Calculated properties

Within PET-OMat-S (machine-learned potential), ScGaN2 (R-3m, rhombohedral) (under an applied pressure of 5 GPa) is found to have a volume of 10 Å³ per atom.
Within r2SCAN+rVV10, BaCaZnMg (F-43m) is found to have a volume of 32 Å³ per atom.
Within r2SCAN, PtAg3 (Pm-3m, cubic) (under an applied pressure of 8 GPa) is found to have a volume of 16 Å³ per atom.
Within PET-OMAD-S (machine-learned potential), nickel monoboride (I4_1/amd, tetragonal) is found to have a volume of 8 Å³ per atom. Experiment gives NiB (Cmcm) a volume of 8.02 Å³/atom (diffraction).
Within PBEsol, YZrB4 (Immm) is found to have a volume of 11 Å³ per atom.
Within PBEsol, CdS (R3m) is found to have a volume of 25 Å³ per atom. When CdS (F-43m) is measured, the volume is 24.81 Å³/atom (diffraction).
Within LAK, RbAgTe (P6_3/mmc, hexagonal) is found to have a volume of 36 Å³ per atom.
Within r2SCAN+D3(BJ), As4Se5 (P2_1/m, monoclinic) is found to have a volume of 28 Å³ per atom.
InAlSSe (Pm, monoclinic) was studied in rVV10, where its volume equals 26 Å³ per atom.
Rb2AuF5 (P4/mmm, tetragonal) was studied in HSE06, where its volume equals 22 Å³ per atom.
Within r2SCAN, Pb2Ge3C (Cm, monoclinic) is found to have a volume of 24 Å³ per atom.
HfNbZnIn (P4mm, tetragonal) was studied in PET-OMAD-S (machine-learned potential), where its volume equals 18 Å³ per atom.
NiSi (Pmmn) was studied in r2SCAN, where its volume equals 11 Å³ per atom. As measured, NiSi (Pnma) has a volume of 12.09 Å³/atom (diffraction).
Within r2SCAN+rVV10, PbSnSeTe (Amm2, orthorhombic) (+2% (010) biaxial strain) is found to have a volume of 31 Å³ per atom.
Within HSE06, AlB2-type chromium diboride (P6/mmm, hexagonal) (+0.75% (11-20) biaxial strain) is found to have a volume of 8 Å³ per atom. Measurements on unstrained CrB2 (P6/mmm) find a volume of 7.82 Å³/atom (diffraction).
Within r2SCAN+D3(BJ), zinc-blende gallium nitride (-3% (110) biaxial strain) is found to have a volume of 11 Å³ per atom. In the lab, unstrained GaN (P63mc) shows a volume of 11.52 Å³/atom (diffraction).
Within WC, Cd4LaY (F-43m) is found to have a volume of 24 Å³ per atom.
Within PBEsol, Ta6VCr2Co3 (Immm, orthorhombic) is found to have a volume of 14 Å³ per atom.
Within MACE-MPA-0 (machine-learned potential), NiPt5Fe2 (I4/mmm, tetragonal) (-2.4% (001) biaxial strain) is found to have a volume of 14 Å³ per atom.
GaAl3BAs5 (R3m, rhombohedral) (-1.5% (0001) biaxial strain) was studied in PET-OMat-S (machine-learned potential), where its volume equals 21 Å³ per atom.
YCuInGa4 (P4/mmm, tetragonal) was studied in SevenNet-0 (machine-learned potential), where its volume equals 19 Å³ per atom.
Ca5MgS6 (C2/m, monoclinic) was studied in r2SCAN, where its volume equals 22 Å³ per atom.
Within rVV10, Ti2SSe3 (Pm, monoclinic) (under uniaxial strain of +3% in the [100] direction) is found to have a volume of 22 Å³ per atom.
Within PBEsol, TaNi3 (Pm-3n) is found to have a volume of 12 Å³ per atom. In the lab, TaNi3 (Pmmn) shows a volume of 12.22 Å³/atom (diffraction).